At the HSE06 level, the (010) surface plane of monoclinic ScAlO3 (space group P21/m, #11) (slab thickness = 8.1 Å) shows a calculated energy band gap of 4.89 eV.

According to PBEsol, orthorhombic In3AlAs4 (space group Fmm2, #42) has a calculated energy band gap of 0.17 eV.

At the HSE06 level, the (100) surface plane of tetragonal LaAu2ZnAl (space group I-4m2, #119) (slab thickness = 8.4 Å) shows a calculated energy band gap of 0.00 eV.

According to LDA, tetragonal IrCuO4 (space group I41md, #109) has a calculated energy band gap of 0.00 eV.

According to r2SCAN, tetragonal Sc2Ti2Sn2N (space group I4/mmm, #139) has a calculated energy band gap of 0.00 eV.

At the HISS level, the (10-11) surface of Li2CaAg2As2 (space group R-3m) (7.5 Å film) shows a calculated energy band gap of 0.99 eV.

According to HSE06, the (101) surface plane of tetragonal BaSr2Fe2O6 (space group I4/mmm, #139) (slab thickness = 3.8 Å) (remark: not the ground state) has a calculated energy band gap of 3.47 eV.

According to TPSS, beta-CuCNS (space group R3m, #160) has a calculated energy band gap of 2.43 eV. Experiment gives CuCNS (R3m) a band gap of 3.6 eV (beta, hexagonal (rhombohedral), powder, UV-visible absorption).

According to HSE06+D3(BJ), an atomically thin sheet of monoclinic CuSO4 (space group P21/m, #11) (N = 3 layers) (remark: not the ground state) has a calculated energy band gap of 3.40 eV.

At the PBEsol level, the (11-20) surface plane of trigonal CuSnSb (space group P3m1, #156) (slab thickness = 10.1 Å) shows a calculated energy band gap of 0.00 eV.

At the r2SCAN-L level, an atomically thin sheet of rhombohedral GeSbTe3 (space group R3m, #160) (N = 3 layers) shows a calculated energy band gap of 0.00 eV.

At the HSEsol level, the (110) surface of Rb2VF2Cl4 (space group C2/m) (22.4 Å film) shows a calculated energy band gap of 3.09 eV.